First-principles data

DD-RSH-CAM gives SOI2 (P21/m) a calculated band gap Eg of 2.39 eV.
r²SCAN+D3(BJ) gives TiSn2S5Se (P3m1) a calculated band gap Eg of 0.35 eV.
r2SCAN meta-GGA predicts that Ir5Au (P4/mmm) has a calculated band gap Eg of 0.00 eV.
r2SCAN meta-GGA gives In6N5As (P31m) a calculated band gap Eg of 0.00 eV.
In experiments on ZrO2 (phase not stated), the band gap is 5.8 eV (gate oxide). HSE06 hybrid DFT gives polar orthorhombic ZrO2 (under biaxial strain of -0.5% in the (010) plane) a calculated band gap Eg of 5.51 eV.
In the lab, unstrained Zn3In2O6 (lamellar, wurtzite-type ZnO slabs interspersed with InO3 lamella, R-3m) shows a band gap of 2.6 eV. mBJ predicts that Zn3In2O6 (zinc indium oxide) (R3m) (under biaxial strain of -1.5% in the (0001) plane) has a calculated band gap Eg of 2.24 eV.
PBE0+SOC predicts that ordered Mg0.5Zn0.5S0.75Te0.25 (Amm2) (uniaxial strain ∥ [010]: -1.2%) has a calculated band gap Eg of 2.59 eV.
SCAN gives ordered SrMgSi0.5Ge0.5 (P4mm) (ε = -2.25% along [110], all other strain components zero) a calculated band gap Eg of 0.00 eV.
HSE12s gives ordered Ge0.5Sn2.5C (R3m) a calculated band gap Eg of 0.00 eV.
HSE06 hybrid DFT predicts that ZrPd3 intermetallic (Pm-3m) has a calculated band gap Eg of 0.00 eV.
As measured, YCuO2 (phase not stated) has an optical gap of 3.5 eV. r2SCAN meta-GGA gives delafossite YCuO2 (R-3m) a calculated band gap Eg of 2.96 eV.
When CdSe (phase not stated) is measured, the band gap is 1.7 eV (n-type electrode). HSE12 gives rock salt CdSe (remark: doubtful) a calculated band gap Eg of 0.82 eV.
MS2 gives Li2TlAlSe4 (lithium thallium aluminum selenide) (I-4) a calculated band gap Eg of 2.02 eV.
In the lab, unstrained GeO2 (rutile, P42/mnm) shows an optical gap of 5.35 eV (direct-allowed transition). PBE0 predicts that tetragonal GeO2 (under biaxial strain of +1% in the (110) plane) has a calculated band gap Eg of 4.14 eV.
r²SCAN+SOC predicts that Sc2IrCu intermetallic (Immm) has a calculated band gap Eg of 0.00 eV.
r2SCAN meta-GGA gives MgLu2GeO6 (R3) (under biaxial strain of -1.2% in the (0001) plane) a calculated band gap Eg of 5.02 eV.
HSE06 hybrid DFT predicts that Mg2AlSi (Amm2) has a calculated band gap Eg of 0.00 eV.
HSE06 hybrid DFT predicts that ScAlCO (R-3m) has a calculated band gap Eg of 1.20 eV.
HSE06+D3(BJ) gives Nb2CSTe (Cm) a calculated band gap Eg of 0.00 eV.
In the lab, AgFeSe2 (I-42d) shows a band gap of 0.23 eV (chalcopyrite). HSEsol predicts that chalcopyrite AgFeSe2 has a calculated band gap Eg of 1.57 eV.
HSE06+D3(BJ) gives ordered Ta0.75Nb0.25S2 (R-3m) a calculated band gap Eg of 0.00 eV.
HSE06 hybrid DFT gives Ga2STe2 (Imm2) a calculated band gap Eg of 2.42 eV.
DD-r²SCANH predicts that In2Ga2SSe3 (Pm) (-3% biaxial strain in the (001) plane, other dimensions held) has a calculated band gap Eg of 2.25 eV.
WC gives Co4Ti3Mn intermetallic (Im-3m) a calculated band gap Eg of 0.00 eV.
HSE06 hybrid DFT predicts that In2AlGaN3Sb (Pm) has a calculated band gap Eg of 0.00 eV.
r²SCAN+D3(BJ) predicts that TiSnPt2S7Te (Cm) has a calculated band gap Eg of 0.45 eV.
PBEsol+D3 predicts that RbZnP (rubidium zinc phosphide) (P63/mmc) (in the KZnP lattice) has a calculated band gap Eg of 0.92 eV.
r2SCAN meta-GGA predicts that BeCuAgSiS4 (I-4) has a calculated band gap Eg of 1.96 eV.
DFT-LDA gives B3PAsSb (P3m1) (under biaxial strain of -0.75% in the (0001) plane) a calculated band gap Eg of 0.43 eV.
B3PW91 predicts that GeInSbSe (P3m1) has a calculated band gap Eg of 0.98 eV.
HSE06 hybrid DFT gives ZrNbSn intermetallic (I4/mmm) (under biaxial strain of +1% in the (110) plane) a calculated band gap Eg of 0.00 eV.
In experiments on unstrained MgSnN2 (alloy, Fm-3m), the band gap is 2.3 eV. HSE06 hybrid DFT predicts that MgSnN2 (magnesium tin nitride) (I-42d) (ε = +2% along [100], all other strain components zero) has a calculated band gap Eg of 2.08 eV.